{"formula": "Ta5Nb", "sg": "P2/m", "case": "(001) biaxial strain, ε = +1%", "xc": "SevenNet-0 (machine-learned potential)", "volume [Å³/atom]": 18.3}
{"formula": "YCo4B", "sg": "P6/mmm", "xc": "DFT (r2SCAN)", "remark": "doubtful", "volume [Å³/atom]": 12.2, "measured": "volume = 12.54 Å³/atom (diffraction)"}
{"formula": "monoclinic Ga2O3", "xc": "WC", "volume [Å³/atom]": 10.7, "measured": "volume = 10.44 Å³/atom (273 K, diffraction)"}
{"formula": "C54-TiSi2", "case": "(001) biaxial strain, ε = +1%", "xc": "DFT-PBE", "volume [Å³/atom]": 14.5, "measured": "unstrained TiSi2 (Fddd): volume = 14.14 Å³/atom (diffraction)"}
{"formula": "inverse perovskite Ba3PbO", "sg": "Pm-3m", "case": "(001) biaxial strain, ε = -0.8%", "xc": "DFT-PBEsol", "volume [Å³/atom]": 31.8, "measured": "unstrained Ba3PbO (Pm-3m): volume = 32.54 Å³/atom (diffraction)"}
{"formula": "SrTiPt2Ga2", "sg": "Imm2", "case": "at 2 GPa", "xc": "DFT (r2SCAN)", "volume [Å³/atom]": 19.2}
{"formula": "Pt2Si", "sg": "P-62m", "case": "+2.4% axial strain in the [0001] direction", "xc": "DFT (r2SCAN)", "volume [Å³/atom]": 14.7, "measured": "unstrained Pt2Si (I4/mmm): volume = 15.49 Å³/atom (diffraction)"}
{"formula": "GaInAsSb", "sg": "P3m1", "xc": "DFT (LDA)", "volume [Å³/atom]": 27.6}
{"formula": "V2CO", "sg": "R-3m", "case": "+2% biaxial strain in the (0001) plane", "xc": "MACE-MPA-0 (machine-learned potential)", "volume [Å³/atom]": 11.0}
{"formula": "HfTi3Si2Ge2", "sg": "Pm", "case": "at 1.5 gigapascals", "xc": "MACE-MPA-0 (machine-learned potential)", "volume [Å³/atom]": 15.8}
{"formula": "Zr2S3Se", "sg": "P3m1", "xc": "rev-vdW-DF2", "volume [Å³/atom]": 23.4}
{"formula": "CaC2-type GdC2", "xc": "MACE-MPA-0 (machine-learned potential)", "remark": "not the ground state", "volume [Å³/atom]": 14.6}